DFT results

Within hybrid DFT (HSE06), intermetallic TaRh3Co3Al (Amm2) is found to have a bulk elastic modulus of 238 GPa. Within DFT (r2SCAN), HfNbZn6 (P4/mmm) is found to have a lattice parameter a of 3.949 Å, a unit-cell parameter c of 7.903 Å, a density ρ of 8.944 g/cc and a mean nearest-neighbor separation of 2.766 Å. Within PBE0-1/3, zinc pyroarsenate (P-1) is found to have a calculated Eg of 5.71 eV. Within r2SCAN+D3(BJ), epsilon-Ti2N (P42/mnm) (-1.5% uniaxial strain along [001]) is found to have a D(E) averaged from about 0.2 eV below to about 0.2 eV above EF of 0.439 states/eV per atom, a strain energy per atom of 3.776 meV atom⁻¹ and a uniaxial stress (tension positive) of -6.773 GPa. Within DFT-PBEsol, PbSnAlKO6 (R3) is found to have a calculated smallest direct gap of 0.481 eV. Within DFT (r2SCAN), Hf6PtAl2 (P-62m) (+0.8% uniaxial strain along [1-100]) is found to have a volume of 20.1 A^3/atom. Within PET-OMAD-S (machine-learned potential), SnPb6STe6 (R3m) (remark: without LO-TO splitting) is found to have a highest-frequency Γ mode without LO–TO splitting of 180 cm-1. intermetallic NiPd3 (P4/nmm) was studied in PET-OMat-S (machine-learned potential), where its Voigt–Reuss–Hill shear modulus equals 50.36 GPa, its Hill-averaged Young's modulus equals 137.3 GPa, its elastic stiffness constant C11 equals 249.6 GPa, its elastic stiffness constant C12 equals 103.6 GPa, its elastic stiffness constant C13 equals 152.4 GPa and its elastic stiffness constant C33 equals 190.8 GPa. Within PET-OMat-S (machine-learned potential), Ag2CdGeTe3S (P1) (P1 order with 50% unlike pairs) is found to have an energy relative to the P1 ordering with 67% unlike pairs of 6.739 meV atom⁻¹. Within OFR2, intermetallic Cr5Ir (P4/mmm) (ε_biax = -3% in the (001) plane) (remark: doubtful) is found to have a D(E) averaged from about 0.2 eV below to about 0.2 eV above EF of 0.843 states/eV per atom, a spin polarization near the Fermi level of 14.38 % and a highest spin moment of any atom of 1.018 Bohr magnetons. Fe5CoAl2 (Pbam) was studied in LAK, where its D(E) averaged from about 0.4 eV below to about 0.4 eV above EF equals 0.429 states/eV per atom, its spin polarization near the Fermi level equals -32.00 % and its highest spin moment of any atom equals 2.944 Bohr magnetons. 3R-copper scandium oxide was studied in DFT (r2SCAN), where its volume equals 12.7 A^3/atom. Experimentally, CuScO2 (R-3m) has a volume of 12.75 Å³/atom (diffraction). silver dicyanamide (Pnma) ((100)-plane biaxial strain: +2.4%, cell clamped out of plane) was studied in DFT (r2SCAN), where its strain energy per atom equals 0.401 meV atom⁻¹ and its average in-plane normal stress (+ tensile, − compressive) equals 0.550 GPa. Mo3NbCN3 (P3m1) ((0001)-plane biaxial strain: +2.4%, cell clamped out of plane) was studied in DFT (r2SCAN), where its D(E) averaged from about 0.2 eV below to about 0.2 eV above EF equals 0.342 states/eV per atom and its average in-plane normal stress (+ tensile, − compressive) equals 16.69 GPa. NaB6C (Amm2) was studied in rMGGAC, where its electron effective mass equals 0.35 m₀. Within DFT-PBEsol, barium hexafluoroplumbate (R-3) is found to have a formation enthalpy of -2.72 eV/atom. Within DFT (r2SCAN), Ba3TiO5 (P-43m) is found to have a bulk elastic modulus of 75 GPa. Within vdW-DF2, AlSiO3 (P-31m) (ε_biax = +0.5% in the (0001) plane) is found to have a volume of 11.6 A^3/atom. Within DFT (r2SCAN), ZrTi2Pt3Si3 (zirconium titanium platinum silicide) (P3m1) (ε_biax = -2% in the (0001) plane) is found to have an electron effective mass of 0.50 m₀. Ag3HfF7 (silver hafnium fluoride) (Cm) (+2.4% uniaxial strain parallel to [100]) was studied in SevenNet-0 (machine-learned potential), where its volume equals 15.4 A^3/atom. Within rVV10, TaW3S7Te (P3m1) is found to have a D(E) averaged from about 0.4 eV below to about 0.4 eV above EF of 0.226 states/eV per atom. intermetallic AgCu (P4/mmm) was studied in PET-OMat-S (machine-learned potential), where its volume equals 14.8 A^3/atom. Within PET-OMAD-S (machine-learned potential), GaAlSSe2 (Cm) (Cm-type order, 57% pairs of dissimilar atoms) is found to have a bulk elastic modulus of 30 GPa. nitrogen (P6_3/mmc) was studied in rev-vdW-DF2, where its calculated smallest direct gap equals 6.986 eV. Experimentally, N2 (Pa-3) has an optical gap of 8.5 eV (film, 6 K, VUV absorption).